At the rigid-ion Morse (force field) level, cubic BZO (Pm3̄m) ((110) biaxial strain, ε = +1.2%) shows a frequency of the lowest Γ-point optical mode (negative values denote imaginary frequencies) of 125.7 cm^-1. At the PBE level, a two-dimensional crystal of HfSSe (uniaxial strain of +0.8% parallel to the shortest primitive vector) shows a computed bandgap energy of 0.71 eV. According to r2SCAN, KCrW₂O₈ (C2/m) has a max. atomic spin moment ms of 2.830 μ_B. According to r2SCAN, Al₂AsSb (P4̄m2) has a harmonic average of the effective mass of holes over crystal directions of 0.223 m_0. Experiment gives Li2O (antifluorite, Fm-3m) a highest zone-centre phonon of 520 cm⁻¹ (powder, Raman spectroscopy). According to PBEsol, lithia (Pn3̄m) (remark: without LO-TO splitting) has a highest phonon wavenumber at q = 0 (without LO–TO splitting) of 746 cm^-1. When GeSe (Pnma) is measured, the density is 5.6 g/cm³ (orthorhombic, 298 K) and a = 10.842, b = 3.839, c = 4.395 Å (295 K, powder XRD, on the paper's own axes). At the rev-vdW-DF2 level, alpha-germanium monoselenide shows a ρ of 5.372 g/cc, an average nearest-neighbor distance of 2.584 angstrom, a lattice parameter a of 11.01 angstrom, a b-axis lattice constant of 3.890 angstrom, a cell length c of 4.376 angstrom and a minimum pair distance r_min around Ge sites of 2.584 angstrom. At the vdW-DF-cx level, WMo3Se2Te6 (Cm) (-1.5% uniaxial strain along [010]) (remark: doubtful) shows a me* of 0.54 m_0. According to PET-MAD-S 1.6 (machine-learned potential), WRuN₂ (P3m1) (remark: without LO-TO splitting) has a highest phonon wavenumber at q = 0 (without LO–TO splitting) of 670 cm^-1. At the HSE06@PBE level, Cd₃SSeTe (Imm2) ((001) biaxial strain, ε = -1%) shows a computed lowest direct bandgap of 1.120 eV. According to EAM (force field), Co₃Fe (Pm3̄m) has a frequency of the lowest Γ-point optical mode (negative values denote imaginary frequencies) of 201.6 cm^-1. At the MACE-MPA-0 (machine-learned potential) level, LiBaGaP₂ (I4̄m2) (-1% uniaxial deformation along [001]) shows a strain energy of 0.437 meV atom⁻¹ and an axial stress under uniaxial loading (tensile positive) of -0.632 GPa. At the LDA level, MoReS₂Te₂ (P6̄m2) (remark: doubtful: it includes the strain energy of another functional's geometry) shows a ΔHf of -0.34 eV/atom.